Calculated properties

## AgCCa2Ir [#123]
HSE06 hybrid DFT results
remark: without LO-TO splitting
highest zone-center phonon: 787 cm-1

## PdPtRuV [#47], on the lattice of TaRuPtPd
r2SCAN meta-GGA results
remark: without LO-TO splitting
highest zone-center phonon: 196 cm-1

## AsBiLa4Sb2 [#10]
HSE06 hybrid DFT results
remark: without LO-TO splitting
highest zone-center phonon: 155 cm-1

## B2FeMn3 [#42], +2% biaxial strain in the (001) plane
DFT (PBEsol) results
remark: without LO-TO splitting
highest zone-center phonon: 625 cm-1

## Cd5SSe3Te [#160]
r2SCAN meta-GGA results
remark: without LO-TO splitting
highest zone-center phonon: 275 cm-1

## ZrMo2O8 [Pmn21], +1% uniaxial strain along [001]
r2SCAN meta-GGA results
remark: without LO-TO splitting
highest zone-center phonon: 1014 cm-1

## RuCoPbO6 [P312], at 2 GPa
MACE-MPA-0 (machine-learned potential) results
remark: without LO-TO splitting
highest zone-center phonon: 572 cm-1

## CdSe3TeZn3 [#8], +3% uniaxial strain along [001], other dimensions held
Stillinger-Weber (force field) results
remark: without LO-TO splitting
highest zone-center phonon: 311 cm-1

## La5YAu4Hg2 [I4mm]
PET-OMat-S (machine-learned potential) results
remark: without LO-TO splitting
highest zone-center phonon: 118 cm-1

## CaAl3 [Fm-3m]
DFT-LDA results
remark: without LO-TO splitting
highest zone-center phonon: 277 cm-1

## Li2O4PTl [#121], -1.5% uniaxial strain along [100]
LDA+SOC results
remark: without LO-TO splitting
highest zone-center phonon: 986 cm-1

## 1T-NbSe2 [P-3m1], at 2 GPa
DFT-LDA results
remark: without LO-TO splitting
highest zone-center phonon: 318 cm-1

## Pt5Ag [P4/mmm]
HSE06 hybrid DFT results
remark: without LO-TO splitting
highest zone-center phonon: 191 cm-1

## AlCu2In3Y6 [#107]
r2SCAN meta-GGA results
remark: without LO-TO splitting
highest zone-center phonon: 235 cm-1

## Ga5In3S3Se5 [#156], at 4 GPa
HSE06+D3(BJ) results
remark: without LO-TO splitting
highest zone-center phonon: 350 cm-1

## Cu2S2Se2SiZn [#42]
r2SCAN meta-GGA results
remark: without LO-TO splitting
highest zone-center phonon: 458 cm-1

## N3V2Zr [#155]
DFT (PBEsol) results
remark: without LO-TO splitting
highest zone-center phonon: 704 cm-1

## CuRh2RuZr8 [#139]
PET-MAD-S 1.6 (machine-learned potential) results
remark: without LO-TO splitting
highest zone-center phonon: 223 cm-1

## AsRhSe [#198], +1.5% biaxial strain in the (111) plane, other dimensions held
DFT (PBEsol) results
remark: without LO-TO splitting
highest zone-center phonon: 264 cm-1

## HgMgSe4Zn2 [#115]
PET-OMat-S (machine-learned potential) results
remark: without LO-TO splitting
highest zone-center phonon: 303 cm-1

## Ba2O6ScTa [#123]
DFT (PBEsol) results
remark: without LO-TO splitting
highest zone-center phonon: 786 cm-1

## SrBa3S4 [Cmmm]
MACE-MPA-0 (machine-learned potential) results
remark: without LO-TO splitting
highest zone-center phonon: 224 cm-1

## lead metastannate [#148]
r2SCAN meta-GGA results
remark: without LO-TO splitting
highest zone-center phonon: 642 cm-1

## rocksalt scandium nitride [#225]
PET-OMat-S (machine-learned potential) results
remark: without LO-TO splitting
highest zone-center phonon: 278 cm-1
lab value: ScN (Fm-3m): highest zone-centre phonon = 340.7 cm⁻¹ (film, spectroscopic ellipsometry)